| compound | symmetry | system | theory | remark | atomic volume [Å³/atom] | measured |
|---|---|---|---|---|---|---|
| Al₃In₂As₂Sb₃ | R3m | - | AM05 | - | 29.0 | - |
| InSb-IV | Cmcm | +2.4% uniaxial strain along [100] | optPBE-vdW | - | 30.7 | unstrained InSb (F-43m): volume = 33.98 Å³/atom (diffraction) |
| MgNiPtZn | F-43m | - | r²SCAN | - | 13.7 | - |
| half-Heusler RuZrTe | - | +1.6% uniaxial strain along [111] | revTPSS | - | 20.5 | - |
| Li₆PO₅F | F-43m | - | PBEsol | - | 10.3 | - |
| Sc3SbTe2 | Immm | - | r²SCAN | - | 25.5 | - |
| Co2CuAl | Fmmm | - | PBEsol | doubtful: it relaxed to a cell whose proportions differ from the given one's by over 8% | 11.2 | - |
| rocksalt zinc monoxide | Fm-3m | - | r2SCAN+rVV10 | - | 9.7 | ZnO (P63mc): volume = 11.90 Å³/atom (293 K, diffraction) |
| Cu₂Zr₃Hf | P4mm | - | BEEF-vdW | - | 19.5 | - |
| PdLa₂Si₃ | Pmm2 | - | HSE06 | - | 21.8 | - |
| Hf₂Se₄IBr₃ | P1 | - | HSE06+D3(BJ) | - | 27.0 | - |
| Zr₃N₂ | R-3m | +2.4% uniaxial strain along [1-100] | r²SCAN | - | 14.8 | - |